First-principles data

Calculations on PtBa$_3$O$_4$ [I4/mmm] (+1% biaxial strain in the (001) plane) with DD-r2SCANH yield a calculated lowest direct band-gap energy E$_{dir}$ of 3.736 eV. Calculations on ordered In$_{0.5}$Ga$_{0.5}$P$_{0.25}$Sb$_{0.75}$ [Cm] (at 3 GPa) with DD-RSH-CAM yield a calculated lowest direct band-gap energy E$_{dir}$ of 0.856 eV. Calculations on CaCdBa$_2$Se$_4$ [P2/m] (on the lattice of Ba2SrCaSe4) with DFT-PBEsol yield a calculated lowest direct band-gap energy E$_{dir}$ of 1.196 eV. With HSE06+D3(BJ), we obtain for ordered In$_{0.25}$Ga$_{0.75}$Te$_{0.5}$S$_{0.5}$ [P3m1] a calculated lowest direct band-gap energy E$_{dir}$ of 0.690 eV. With PBEsol0, we obtain for GeSe2O6 [P21/c] a calculated lowest direct band-gap energy E$_{dir}$ of 6.548 eV. Measurements on it find a band gap of 5.27 eV (powder, optical diffuse reflectance). With DFT-HSE06, we obtain for ordered Hg$_{0.8}$Cd$_{0.2}$S$_{0.2}$Se$_{0.8}$ [Imm2] a calculated lowest direct band-gap energy E$_{dir}$ of 0.187 eV. Calculations on Hf$_2$CN$_4$ [P$\bar{3}$m1] with GW (G0W0 from r2SCAN) yield a calculated lowest direct band-gap energy E$_{dir}$ of 3.871 eV. Calculations on SnHfO$_4$ [Cmmm] (+1% biaxial strain in the (001) plane) with DFT-HSE06 yield a calculated lowest direct band-gap energy E$_{dir}$ of 4.026 eV.